crystal & space group & case & theory & remark & result & expt. \\
\hline
Y-Ni-Zn compound Y2NiZn7 & P-4m2 & neutral vacancy on the Zn sublattice (site 5 of 5), 30-atom cell & r2SCAN & - & density of states within about 0.4 eV of the Fermi level 0.559 states/eV per atom & - \\
Mg3Se2S & Cm & - & SevenNet-0 (machine-learned potential) & - & shear modulus (Hill average) 17.31 GPa; Young's modulus (Hill average) 46.36 GPa; elastic constant C11 75.44 GPa; elastic constant C12 35.80 GPa; elastic constant C13 30.41 GPa; elastic constant C33 88.74 GPa & - \\
TiV3 & P4/nmm & (100) surface, 8.9 Å film & PET-MAD-S 1.6 (machine-learned potential) & - & surface energy 2.45 J/m2 & - \\
coesite (SiO2) & - & - & rigid-ion Morse (force field) & - & volume 11.6 Å³/atom & volume = 11.38 Å³/atom (diffraction) \\
Mg2Sc2Co & I4/mmm & (001) surface, 10.0 Å film & PET-OMat-S (machine-learned potential) & - & surface energy 0.66 J/m2 & - \\
SrTiN2 (strontium titanium nitride) & - & (100)-oriented film, about 10 Å thick, with Zr for the outermost Ti & PBEsol & - & electron affinity 1.84 eV & - \\
Ga4TeSeS2 & - & sheet & r2SCAN & - & mean electron mass 0.23 m_e & - \\
CdIn2SnP4 (cadmium indium tin phosphide) & I-42m & - & PET-OMat-S (machine-learned potential) & - & bulk modulus 57 GPa & - \\
ordered RbCl0.8I0.2 & C2/m & - & PET-OMat-S (machine-learned potential) & - & bulk modulus 12 GPa & - \\
Ag-Cu compound Ag5Cu3 & Pmm2 & - & EAM (force field) & - & shear modulus (Hill average) 31.12 GPa; Young's modulus (Hill average) 85.58 GPa; Poisson's ratio (Hill average) 0.375; longitudinal speed of sound in a polycrystal 3.985 km/s; transverse speed of sound in a polycrystal 1.782 km/s; elastic Debye temperature 240.3 K & - \\
KGdTe2 (potassium gadolinium telluride) & R-3m & - & r2SCAN+SOC & doubtful & largest spin moment on one atom 6.747 μB; largest orbital moment on one atom, in size 0.008 μB & - \\
Ag3NO3Se & R3c & Sn atom occupying a Se lattice site, 1 in 4 & PET-OMat-S (machine-learned potential) & - & substitution energy -0.64 eV & - \\
Ni2Se3 (nickel selenide) & R-3c & (0001) slab, 7.8 Å film & LDA & - & calculated band gap 0.00 eV & - \\
Sc4As3Te & Cmmm & Lu atom occupying a Sc lattice site (next to 5 As and 1 Te), 1 in 16 & r2SCAN & - & lattice constant a 7.924 Å; lattice constant b 11.18 Å; lattice constant c 3.940 Å; mean distance from the doped site to its 6 nearest neighbours 2.834 Å; change in volume per atom 0.691 % & - \\
BaMgO2 (barium magnesium oxide) & P3_121 & - & HSEsol & - & volume 16.5 Å³/atom & - \\
Au2ZnAt4 & I-42m & (101) slab, 17.1 Å film & HSEsol & - & calculated smallest direct gap 1.487 eV & - \\
Sr-Mg-Cu compound SrMgCu10 & Pmmm & neutral vacancy on the Cu sublattice (site 4 of 5), 24-atom cell & HSE06 & - & density of states within about 0.4 eV of the Fermi level 0.272 states/eV per atom & - \\
Sr2CoO2Br2 & I4/mmm & N atom occupying an O lattice site, 1 in 10 & LDA & - & density of states within about 0.4 eV of the Fermi level 0.566 states/eV per atom; spin polarisation near the Fermi level -76.72 %; net spin moment of the cell 12.04 μB; largest spin moment on one atom 2.017 μB & - \\
YHfNi & P4/nmm & neutral Ni vacancy, 24-atom cell & PBEsol & - & density of states within about 0.4 eV of the Fermi level 0.968 states/eV per atom & - \\
Sc-Hf-Zr compound Sc8Hf2Zr & P-1 & - & PBEsol & doubtful: it relaxed to a cell whose proportions differ from the given one's by over 8% & bulk modulus 66 GPa & - \\
Li2CrF6 & P42/mnm & neutral Cr vacancy, 36-atom cell & PBEsol & - & largest shift of a host atom 0.515 Å & - \\
Cs2As3 (cesium arsenide) & Fmmm & Pb atom occupying an As lattice site (site 2 of 2), 1 in 18 & PBEsol & - & substitution energy 0.83 eV & - \\
HfTi2SiO8 & Imm2 & (100) slab, 9.6 Å film & HSE06 & - & ionization energy 8.42 eV & - \\
Zr2Ti2As4TeSe3 & C2 & - & PET-OMAD-S (machine-learned potential) & - & volume 19.4 Å³/atom & - \\